DFT results

CsW2N6 [Fd-3m], at 7.5 GPa by GGA-PBE → average DOS within approximately ±0.4 eV of the Fermi level 0.950 states/eV per atom
LiSbSe2, sheet, +1% biaxial strain in its plane by GGA-PBEsol → average nearest-neighbor distance 2.644 Å, thickness d from the bottommost to the topmost atom 8.628 Å, shortest Se nearest-neighbour distance 2.505 Å, longest Se–neighbour distance in the first coordination sphere 2.935 Å
V₃HfO₈ [C2/m], in the unit cell of HfNb₃O₈ by GGA-PBEsol → average nearest-neighbor distance 1.964 Å, mean distance d_avg of the 6 nearest atoms from the V site 2.013 Å
Zr2GeO3 [P-6m2], on the lattice of Ti2GeO3 by GGA-PBEsol → average DOS within approximately ±0.2 eV of the Fermi level 0.340 states/eV per atom
HCoO₂ [Pmn2₁], in the unit cell of HFeO₂ by HSE03 → calculated smallest valence-to-conduction band gap at the same k-point 2.274 eV
TaScLi [P6₃/mmc] by GGA-PBE → length of lattice vector a 4.920 Å, c lattice constant 5.343 Å, ρ 6.903 g/cm3, average nearest-neighbor distance 2.672 Å
W₂InCuO₈ [P2], +1% uniaxial strain parallel to [001] by r²SCAN (remark: doubtful) → harmonic mean of the directional hole effective masses 2.779 m_0
layered hexagonal scandium mononitride by HSE → calculated E_gap 1.51 eV; vs experiment: ScN (Fm-3m): band gap = 0.9 eV
C15 Zn₂Hf [Fd3̄m] by GGA-PBEsol (remark: without LO-TO splitting) → highest-frequency Γ mode without LO–TO splitting 287 1/cm
MnPtIn [P63/mmc] by GGA-PBE → magnetic moment per atom 1.32 Bohr magnetons per atom
Cd3ZnSe4 [Pm] by HSE06@PBE → calculated smallest valence-to-conduction band gap at the same k-point 1.501 eV
TiZrS₄ [R3̄m] by r²SCAN → ρ 4.092 g/cm3, average nearest-neighbor distance 2.498 Å, length of lattice vector a 4.651 Å, c lattice constant 17.37 Å, mean first-shell distance ⟨R⟩ for the S site 2.840 Å
zincblende cadmium sulphide [F4̄3m], under biaxial strain of +1.5% in the (110) plane, other dimensions fixed by GGA-PBE → calculated E_gap 1.03 eV; vs experiment: unstrained CdS (sphalerite, F-43m): band gap = 2.42 eV (298 K)
manganese(II) pyrophosphate (Mn₂P₂O₇) [C2/m], C2 starting geometry by MACE-MPA-0 (machine-learned potential) (remark: not the ground state) → cell volume per atom 12.0 Å³/atom; vs experiment: volume = 11.45 Å³/atom (diffraction)
Ga₄AsSb₂P [Pm] by GGA-PBEsol → calculated E_gap 0.00 eV
IrRuGe [P6₃/mmc] by SCAN → average DOS within approximately ±0.2 eV of the Fermi level 0.625 states/eV per atom
NbTaSrLi₂O₇ [P4/nmm] by GGA-PBEsol → ρ 5.745 g/cm3, average nearest-neighbor distance 2.029 Å, length of lattice vector a 3.947 Å, c lattice constant 18.08 Å
GaSbSe₃ [Pnma] by PBE+D3(BJ) → formation energy -0.36 eV atom⁻¹
SnSiO₄ [P2₁] by HSE06@PBE → calculated E_gap 4.28 eV
MnRh [Pm-3m] by MACE-MPA-0 (machine-learned potential) → compression modulus 192 GPa
TaSeS [P6̄m2] by rev-vdW-DF2 → cell volume per atom 21.0 Å³/atom
AlInP₂ [P4̄m2] by HSE06@PBE → calculated smallest valence-to-conduction band gap at the same k-point 2.311 eV; vs experiment: In0.5Al0.5P (zincblende random alloy, F-43m): smallest direct gap = 2.6 eV (film, low-temperature optical absorption)
Sn2SSe [R-3m] by GGA-PBEsol → elastic constant C44 51.70 GPa, Poisson's ratio (Voigt–Reuss–Hill average) 0.266, v_L (polycrystal) 4.194 km s⁻¹, transverse acoustic velocity v_T in polycrystalline form 2.370 km s⁻¹, θ_D^el 268.6 K
La₂ScYO₆ [P3̄m1] by MACE-MPA-0 (machine-learned potential) → compression modulus 108 GPa
ZnGeCl₆, 2D slab, in the unit cell of ZnGeBr₆ by PBE0@PBE → CBM depth below vacuum 4.99 eV
silicon dioxide (SiO₂) [P6₂22], at 10 gigapascals by HSE → calculated E_gap 7.51 eV; vs experiment: SiO2 (α-quartz, P3121) at ambient pressure: band gap = 8.9 eV
CuAsTe₂ [R3m], at 4 gigapascals by GGA-PBE → calculated E_gap 0.00 eV
beta-silicon nitride, +0.75% uniaxial strain parallel to [0001] by GGA-PBEsol → harmonic mean of the directional hole effective masses 0.991 m_0, E_strain 0.841 meV per atom, uniaxial stress (tension positive) 3.612 GPa
TlIr₂Ge₂ [P3̄m1] by GGA-PBEsol → formation energy 0.08 eV atom⁻¹
GaSrGeH [P3m1], biaxially strained by -1% in the (101̄0) plane by GGA-PBE (remark: without LO-TO splitting) → highest-frequency Γ mode without LO–TO splitting 1108 1/cm
Mg₂PBr [R3m] by PBE+D3(BJ) → electron effective mass 0.19 m_0
Co₆MoTi [P6̄m2] by MACE-MPA-0 (machine-learned potential) → compression modulus 197 GPa